Computed values

crystal & symmetry & system & lab value & theory & remark & cell volume per atom [Å3/atom] \\
\hline
CdTe & - & - & volume = 34.01 Å³/atom (diffraction) & LDA & - & 33.1 \\
L12 Ni3Ge & Pm-3m & - & - & LDA & - & 10.7 \\
TaN & P6$_{3}$/mmc, hexagonal & -4.5% biaxial strain in the (0001) plane & unstrained TaN (P63/mmc): volume = 9.89 Å³/atom (diffraction) & AM05 & - & 9.8 \\
orthorhombic perovskite BaPbO$_{3}$ & - & started as Imma & volume = 15.44 Å³/atom (diffraction) & PBE & - & 17.0 \\
CdSe & P63/mmc & - & CdSe (P63mc): volume = 28.05 Å³/atom (diffraction) & PBEsol & - & 22.7 \\
NiSc & Pm$\bar{3}$m, cubic & +1.5% biaxial strain in the (001) plane & unstrained NiSc (Pm-3m): volume = 15.94 Å³/atom (diffraction) & r2SCAN & - & 15.9 \\
Li$_{2}$BaTa$_{2}$O$_{7}$ & I4/mmm, tetragonal & -0.75% uniaxial strain along [110] & - & PET-OMat-S (machine-learned potential) & - & 12.5 \\
ZrTiGe2 & Pmmn & - & - & PBEsol & - & 17.2 \\
ordered InP$_{0.2}$As$_{0.8}$ & I$\bar{4}$m2, tetragonal & - & - & GFN1-xTB (tight binding) & - & 27.8 \\
hexagonal WN & P$\bar{6}$m2, hexagonal & +3% biaxial strain in the (0001) plane & unstrained WN (P-6m2): volume = 10.23 Å³/atom (diffraction) & r2SCAN & - & 10.6 \\
SiC & Pmma, orthorhombic & at 2 GPa & SiC (R3m) at ambient pressure: volume = 10.35 Å³/atom (diffraction) & PBE & - & 10.6 \\
AlSiGeTaO$_{8}$ & I$\bar{4}$m2, tetragonal & +0.5% biaxial strain in the (001) plane & - & PET-OMat-S (machine-learned potential) & - & 10.4 \\
PdNiSi4 & R-3m & - & - & MACE-MPA-0 (machine-learned potential) & doubtful: it relaxed to a cell whose proportions differ from the given one's by over 8% & 14.9 \\
β-BiAsO$_{4}$ & - & -2% biaxial strain in the (001) plane & unstrained BiAsO4 (I41/a): volume = 12.58 Å³/atom (diffraction) & PET-MAD-S 1.6+D3(BJ) (machine-learned potential) & - & 12.3 \\
FeCoNi$_{2}$ & Pmm2, orthorhombic & -0.5% uniaxial strain along [001] & - & LDA & - & 10.2 \\
γ′-Ni$_{3}$Al & Pm$\bar{3}$m, cubic & - & - & r2SCAN & - & 11.0 \\